Simulation summary

| compound | space group | case | measured | theory | remark | result |
|---|---|---|---|---|---|---|
| Br$_2$PtTeY$_3$ | R3m, No. 160 | - | - | optB86b-vdW | - | heat of formation -1.50 eV atom⁻¹ |
| BaZnO2 | Cmcm | - | - | r2SCAN | - | density 6.29 g/cm³; signed distance to the hull of all other phases (positive above) 6 meV/atom; E$_{coh}$ per atom 4.55 eV atom⁻¹ |
| F$_4$SnZn | P$\bar{1}$, No. 2 | - | - | r2SCAN | - | heat of formation -2.48 eV atom⁻¹ |
| Si:Ga (N_Ga = 10^19.43 cm⁻³, T$_{growth}$ = 650 °C) | - | - | - | VASP (PBEsol) | - | base-10 logarithm of the hole concentration per cm³ 19.43; log₁₀ of the solute saturation concentration in cm⁻³ 19.23; supersaturation Δμ 0.0469 eV |
| CClI(CH$_3$)(CN) model | - | - | - | Our DFT code (PBE-D3) | - | molar lattice energy 68.7 kJ mol⁻¹; molar specific volume 90.3 cm³/mol |
| PbPt$_2$Yb | Pmma, No. 51 | - | - | r²SCAN+rVV10 | the magnetic order is undecided | maximum local magnetic moment 0.34 Bohr magnetons; saturation magnetisation μ_0M_s 0.00 T; magnitude of the spin polarisation P at the Fermi energy 0.0 %; ferromagnetic stabilization energy relative to the lowest competing magnetic order -1 meV per magnetic atom |
| Ag$_3$PSe$_4$ | Pmn2$_1$, No. 31 | H$_{i}$ | - | the study of a defect (r²SCAN, against HSE06's band edges) | - | defect formation enthalpy at mid-gap E$_F$ under the growth conditions most favourable to the defect 1.56 eV |
| CuLiO$_2$ | C2/m, No. 12 | - | - | DD-r²SCANH with spin-orbit coupling | - | calculated band gap 2.29 eV |
| Heusler Cu$_2$GaSc | - | - | volume 14.59 Å³/atom (diffraction) | r2SCAN | - | atomic volume 14.4 A^3/atom |
| Bi$_3$Ni$_4$Sb | Pmm2, No. 25 | - | - | r2SCAN | - | atomic volume 18.7 A^3/atom |
| AuBa$_3$H$_5$ | P4/mmm, No. 123 | - | - | r2SCAN | - | heat of formation -0.55 eV atom⁻¹ |
| Ag$_3$Cl$_6$Rh | P2$_1$/c, No. 14 | - | - | HSE06 | - | calculated band gap 2.52 eV |
| CdAs2O6 | P-31m | - | - | HSE06 | - | calculated band gap 4.25 eV |
| lead titanate | R$\bar{3}$, No. 148 | - | - | r2SCAN | - | calculated band gap 2.47 eV |
| 1T-ZrTe2 | P-3m1 | - | - | r²SCAN+D4 | - | net spin moment 0.00 μB/atom |
| AuInMg | P$\bar{6}$2m, No. 189 | - | - | r2SCAN | - | density 9.24 g/cm³; signed distance to the hull of all other phases (positive above) 46 meV/atom; E$_{coh}$ per atom 2.92 eV atom⁻¹; density of states at the Fermi level 0.31 per eV per atom |
| BaTiSi3O9 | P-6c2 | - | - | r2SCAN | - | heat of formation -3.20 eV atom⁻¹ |
| CsP$_2$Ru$_2$ | I4/mmm, No. 139 | - | - | PBE | - | density 5.65 g/cm³; E$_{coh}$ per atom 4.88 eV atom⁻¹; density of states at the Fermi level 0.50 per eV per atom |
| potassium hexahydridoaluminate | P2$_1$/c, No. 14 | - | - | r2SCAN | - | atomic volume 15.2 A^3/atom |
| AlP on Si at +1% strain, anion first | - | - | - | VASP (PBE) | positive if it keeps its carrier in the second material | valence band offset 0.609 eV; ΔE$_c$ 0.524 eV |
| PtSe$_4$Tl$_2$ | I4/m, No. 87 | - | - | vdW-DF-cx | - | heat of formation -0.19 eV atom⁻¹ |
| Be$_2$PoTe (110) surface | I$\bar{4}$2d, No. 122 | - | - | band alignment in G0W0 (on r²SCAN's bands) | - | G0W0 ionization potential 6.03 eV; G0W0 electron affinity of the most stable surface 3.18 eV |
| PbAs2O6 | P-31m | - | - | a calculation of effective masses (r²SCAN on HSE06+D3's structure, without spin-orbit coupling) | - | lowest hole effective mass in any crystal direction 0.38 mₑ; highest hole effective mass in any crystal direction 0.95 mₑ; splitting between the top two valence bands at the VBM 1.67 eV; smallest vertical gap to the next band up among states near the conduction band edge 2.04 eV; minimum VB1–VB2 splitting over states near the VBM 1.46 eV |
| SnSe, doped with 10^18.8 cm⁻³ Na, grown at 340 °C with anion share 1 | - | - | - | VASP (PBEsol with hybrid band edges) | - | base-10 logarithm of the hole concentration per cm³ 18.81; base-10 logarithm of the compensating charge per cubic centimeter 12.21; supersaturation Δμ -0.200 eV |